Calculated properties

CoGe4Ni15 [P4/mmm] by DFT-r2SCAN -> volume 11.0 Å³/atom
Al3La3MnSi2 [P-62m] by DFT-r2SCAN -> volume 22.3 Å³/atom
Cr3H12K2Sr [R-3m] by DFT-r2SCAN -> volume 12.1 Å³/atom
BeH6Na4 [Cc] by DFT-r2SCAN -> volume 14.1 Å³/atom
spinel FeS4Yb2 by DFT-r2SCAN -> volume 22.7 Å³/atom; vs expt.: volume 22.73 Å³/atom (diffraction)
I2O2Pb2Zn [C2/m] by r2SCAN+rVV10 -> volume 23.9 Å³/atom
tavorite FLiO4PV by r2SCAN+U -> volume 10.9 Å³/atom
Ba2GeBr6 [P21/c] by r2SCAN+rVV10 -> volume 32.8 Å³/atom
YRhAl5 [P4/mmm] by DFT-r2SCAN -> volume 18.0 Å³/atom
BaCuCo2Cl8 [P-1] by r2SCAN+U+rVV10 -> volume 23.4 Å³/atom
TiTaTe4 [C2/m] by r2SCAN+rVV10 -> volume 27.4 Å³/atom
TlCaInSe3 [Cmcm] by r2SCAN+rVV10 -> volume 29.1 Å³/atom
C6H5AsN2S2 [P-1] by r2SCAN+rVV10 -> volume 12.5 Å³/atom; vs expt.: volume 12.93 Å³/atom (93 K, diffraction)
MnNiSe3Sn [P21/m] by r2SCAN+rVV10 -> volume 21.9 Å³/atom
BaO5SiZr [C2/c] by DFT-r2SCAN -> volume 14.4 Å³/atom
BeTe2Zn [Pna21] by r2SCAN+rVV10 -> volume 25.1 Å³/atom